First-principles data

[r²SCAN+rVV10] tin sesquisulfide (100) surface (P21/m, No. 11), terminated by Sn over S, from the bulk band edges: ionization potential = 4.8 eV [measured: Sn2S3 (Pnma): ionisation energy = 4.66 eV (single crystal, XPS valence band edge and secondary electron cutoff)]
[PBE0] InGaZnO4 (P2/m), N on O's site next to Si on Ga's site, an ordered alloy: transition level above valence band (+3/+2) = 1.02 eV, transition level above valence band (+2/+1) = 1.07 eV, transition level above valence band (+1/0) = 1.89 eV
[DFT-r2SCAN] Ti5Si4 (001) surface (P41212, No. 92), terminated by a half layer of Ti over Ti and Si: mean surface energy = 2.30 J/m², mean tensile surface stress averaged over directions = 1.4 N/m
[DFT-r2SCAN] NiPtSi2 (001) surface (P21/m, No. 11), terminated by Si over Pt: work function = 4.8 eV
[DFT-r2SCAN] CaMn2P2 (10-10) surface (P-3m1, No. 164), terminated by MnP over Ca: filled surface states above valence top = 0.29 eV, tensile surface stress averaged over directions = 0.9 N/m
[DFT-HSE06] K2NiO2 (110) surface (I4/mmm, No. 139), terminated by K2NiO2 over K2NiO2, from the bulk band edges: ionization potential = 5.3 eV
[DFT-HSE06] ZnH2Se2O8 (010) surface (P21/c, No. 14), terminated by O (out of 3 O) over Se, 2 O (out of 3 O), O and ZnH, from the bulk band edges: ionization potential = 11.0 eV
[PBE0] hexagonal lanthanum oxide (P-3m1, No. 164), complex of Y at the La position and interstitial H: transition level above valence band (+1/-1) = 3.80 eV
[r²SCAN with HSE06 band edges] w-indium nitride, interstitial H, at the chemical potential limit most favorable to the defect: formation energy with Fermi level at valence band top (charge +1) = -0.11 eV, formation energy with Fermi level at valence band top (charge 0) = 0.56 eV
[DFT-HSE06] zinc blende aluminum arsenide, complex of Be at the Al position and a vacant As site: net spin moment (charge +2) = 0 μB, net spin moment (charge 0) = 0 μB, net spin moment (charge -1) = 1 μB
[r²SCAN with HSE06 band edges] lanthanum oxyorthosilicate (C2/c, No. 15), P at the Si position, Wyck. 8f, x/a = 0.17, y/b = 0.4, z/c = 0.56 (remark: further charges may be stable): transition level above valence band (+1/-1) = 4.77 eV, transition level below conduction band (+1/-1) = 0.80 eV
[r²SCAN with HSE06 band edges] SrGa2Si2O8 (P21/c, No. 14), antisite Ga on the Si sublattice, Wyckoff 4e, x = 0.06, y = 0.08, z = 0.74 (remark: further charges may be stable): unpaired electrons (charge 0) = 1, unpaired electrons (charge -1) = 0.00
[r²SCAN+rVV10] CuIn2AsSe2 (103) surface (I-4m2, No. 119), terminated by a half layer of CuIn2 over Se: work function = 4.4 eV
[r²SCAN with HSE06 band edges] IrSbAs (P21/c, No. 14), vacant Ir site (remark: further charges may be stable): zero phonon line (electron capture at charge 0) = 0.66 eV, relaxation energy (electron capture at charge 0) = 0.12 eV, mean phonon energy (electron capture at charge 0) = 16 meV, lower bound on the Huang Rhys factor (electron capture at charge 0) = 7.3, classical barrier to nonradiative capture (electron capture at charge 0) = 0.63 eV, emission peak if radiative (electron capture at charge 0) = 0.54 eV
[r²SCAN with HSE06 band edges] KBaYSi2O7 (P21/c, No. 14), Zr at the Y position, at the chemical potential limit most favorable to the defect: formation energy with Fermi level in mid gap = -0.91 eV
[r²SCAN+U] NiSb2F8 (001) surface (C2/c, No. 15), terminated by F over F, from the bulk band edges: electron affinity = 3.3 eV
[DFT-HSE06] SrCuSF (P4/nmm, No. 129), vacant S site: transition level above valence band (-1/-2) = 2.84 eV, transition level below conduction band (-1/-2) = 0.03 eV
[DFT-r2SCAN] ScCuGe (P-62m), (10-10) surface, ending in half a plane of Cu over Ge: work function = 4.4 eV
[DD-RSH-CAM] Mg6ZrO8 (Fm-3m, No. 225), interstitial H (remark: The perfect crystal gains by a distortion that a defect or a carrier set off in another calculation, so it is probably unstable at 0 K, and these numbers are for the undistorted form): transition level above valence band (+1/-1) = 6.43 eV, transition level below conduction band (+1/-1) = 1.70 eV
[r²SCAN with HSE06 band edges] BaMg(CO3)2 (R-3), Li on Mg's site (remark: further charges may be stable): zero phonon line (electron capture at charge 0) = 4.82 eV, relaxation energy (electron capture at charge 0) = 1.30 eV, mean phonon energy (electron capture at charge 0) = 84 meV, classical barrier to nonradiative capture (electron capture at charge 0) = 2.37 eV, emission peak if radiative (electron capture at charge 0) = 3.52 eV, emission width at 300 K (electron capture at charge 0) = 0.81 eV
[r²SCAN+rVV10] Ba2CaIn2P4 (100) surface (C2/m, No. 12), terminated by P over In, from the bulk band edges: ionization potential = 4.8 eV
[r²SCAN+U] monoclinic iron(III) niobate (010) surface (P2/c, No. 13), terminated by 2 O over Fe: tensile surface stress averaged over directions = 2.0 N/m
[DFT-r2SCAN] Ti7TaN8 (Fm-3m, No. 225), dilute Zr dopant (remark: it replaces Ta): heat of solution at saturation = 0.05 eV, change of volume = 2.9 Å³ per solute atom
[DFT-HSE06] bismuth selenide (10-1) surface (P21/m, No. 11), terminated by Se over Se and Bi, from the bulk band edges: ionization potential = 5.7 eV